We ran DFT (PBE) on ordered Zr₀.₅Ti₀.₅S₂ [Pmmn, #59] and found that its calculated band gap is 0.6 eV.
We ran GW (G₀W₀@PBE) on rutile GeO2 [P42/mnm] and found that its calculated band gap is 3.6 eV. Measurements on it find a band gap of 4.68 eV (rutile, 10 K, optical absorption).